Computed values

NbVO5 (space group Cm, No. 8), (001) biaxial strain, ε = -1.2% by PET-MAD-S 1.6 (machine-learned potential) => average volume per atom 13.0 Å³/atom
cubic lanthanum aluminum oxide (space group Pm-3m, No. 221) by PBEsol => average volume per atom 10.8 Å³/atom; vs experimental value: volume 11.08 Å³/atom (diffraction)
InS (indium monosulfide) (space group C2/m, No. 12) by r2SCAN+rVV10 => average volume per atom 23.5 Å³/atom; vs experimental value: InS (Pnnm): volume 23.29 Å³/atom (diffraction)
WNbO4 (space group Cmmm, No. 65), (001) biaxial strain, ε = +1.5% by PET-MAD-S 1.6 (machine-learned potential) => average volume per atom 11.6 Å³/atom
GeSiO4 (space group P2_1/c, No. 14) by PET-OMAD-S (machine-learned potential) => average volume per atom 8.6 Å³/atom
PtS (space group P42/mmc), +1% biaxial strain in the (001) plane by SevenNet-0 (machine-learned potential) => average volume per atom 19.4 Å³/atom; vs experimental value: unstrained PtS (P42/mmc): volume 18.36 Å³/atom (diffraction)
cubic TiS2 (space group Fd-3m), +1.5% biaxial strain in the (001) plane by PET-OMAD-S+D3(BJ) (machine-learned potential) => average volume per atom 17.6 Å³/atom; vs experimental value: unstrained TiS2 (C2/m): volume 39.12 Å³/atom (diffraction)
Ba2SrHfTi2O9 (space group Cmmm, No. 65), (001) biaxial strain, ε = +2% by MACE-MPA-0 (machine-learned potential) => average volume per atom 13.8 Å³/atom
AuCu3-type YIn3 by optB88-vdW => average volume per atom 25.0 Å³/atom; vs experimental value: volume 24.33 Å³/atom (diffraction)
MgCdZn2Te4 (space group Cm, No. 8) by PBE+D3(BJ) => average volume per atom 30.7 Å³/atom
Ge3Si3N8 (space group C2, No. 5) by PET-OMat-S (machine-learned potential) => average volume per atom 10.7 Å³/atom
Al2S3 (aluminium sulphide) (space group R-3c, No. 167), (0001) biaxial strain, ε = +3% by SevenNet-l3i5 (machine-learned potential) => average volume per atom 18.3 Å³/atom
Co2NiSi6 (space group C2/m, No. 12), ordered, space group Immm by MACE-MPA-0 (machine-learned potential) => average volume per atom 13.1 Å³/atom
Si5Ge3Sn2 (space group R3m, No. 160), (0001) biaxial strain, ε = +1.5% by PET-OMat-S (machine-learned potential) => average volume per atom 24.8 Å³/atom
RbAsF6 (rubidium hexafluoroarsenate) (space group R-3, No. 148), -1.6% strain applied along the [0001] axis by MACE-MPA-0 (machine-learned potential) => average volume per atom 18.0 Å³/atom
ZrTaNb2N4 (space group Pmm2, No. 25) by PBEsol => average volume per atom 10.7 Å³/atom
PtCu4Al2 (space group R3m, No. 160), -0.8% strain applied along the [0001] axis by PBE => average volume per atom 13.6 Å³/atom
CoNiSi4 (space group P4/mmm, No. 123), +1% strain applied along the [001] axis by PET-OMat-S (machine-learned potential) => average volume per atom 13.0 Å³/atom
ScInN2 (space group C2/m) by PET-MAD-S 1.6 (machine-learned potential) => average volume per atom 11.9 Å³/atom
AlN (aluminum nitride) (space group P-6m2, No. 187) by r2SCAN+rVV10 => average volume per atom 11.8 Å³/atom; vs experimental value: AlN (P63mc): volume 10.43 Å³/atom (diffraction)
L21 MnNi2Al, +1.5% strain applied along the [001] axis by SevenNet-0 (machine-learned potential) => average volume per atom 12.1 Å³/atom
Ti2TaMoSe8 (space group Pmm2, No. 25), (010) biaxial strain, ε = +1.2% by LDA => average volume per atom 20.6 Å³/atom
Mg2Zn3O5 (space group R3m), -0.8% biaxial strain in the (0001) plane by PET-OMat-S (machine-learned potential) => average volume per atom 12.2 Å³/atom
CdZnO2 (space group P-4m2, No. 115), +1.5% strain applied along the [100] axis by CHGNet 0.3.0 (machine-learned potential) => average volume per atom 14.7 Å³/atom